DFT results

At the GGA-PBEsol level, AgGeBi2Te4 (P2/m) (at 2 GPa) shows a volume of 27 Å³/atom.
According to DFT-LDA, hexagonal InB2 (P6/mmm) has a volume of 11 Å³/atom.
At the BEEF-vdW level, tetragonal V2PdSi2 (P4/mbm) shows a volume of 14 Å³/atom.
At the GGA-PBEsol level, rhombohedral Hg3Be2Se3Te2 (R3m) (under an applied pressure of 4 GPa) shows a volume of 21 Å³/atom.
At the GGA-PBEsol level, zinc-blende Si0.5Sn0.5 shows a volume of 27 Å³/atom.
In experiments on unstrained ZnS (4-layer polytype, P63mc), the volume is 19.81 Å³/atom (diffraction). At the GGA-PBEsol level, 4H-ZnS (+2% uniaxial strain parallel to [0001]) shows a volume of 19 Å³/atom.
According to r²SCAN, HfZrC2 (P3m1) has a volume of 13 Å³/atom.
Experiment gives YF3 (Pnma) a volume of 11.96 Å³/atom (diffraction). According to BEEF-vdW, YF3 (P63/mmc) has a volume of 12 Å³/atom.
At the r²SCAN level, orthorhombic Ag3Sb2 (Ibam) shows a volume of 23 Å³/atom.
At the r²SCAN level, tetragonal LaAg2Ga2 (I4/mmm) shows a volume of 21 Å³/atom.
At the HSE level, Zn5S4Te (I-4) shows a volume of 22 Å³/atom.
According to HSE, tetragonal Ti5W4Ir (P4/mmm) has a volume of 16 Å³/atom.
When UPd2Si2 (I4/mmm) is measured, the volume is 17.67 Å³/atom (diffraction). At the HSE level, tetragonal UPd2Si2 (I4/mmm) shows a volume of 17 Å³/atom.
Experimentally, CS14 (R-3m) at ambient pressure has a volume of 25.30 Å³/atom (diffraction). According to rVV10, rhombohedral CS14 (R-3m) (under an applied pressure of 0.5 GPa) has a volume of 25 Å³/atom.
According to DFT-LDA, rhombohedral Sc2SbTe (R-3m) has a volume of 24 Å³/atom.
At the PET-OMat-S+D3(BJ) (machine-learned potential) level, rhombohedral La2PbI2 (R-3m) ((001)-plane biaxial strain: -1%) shows a volume of 39 Å³/atom.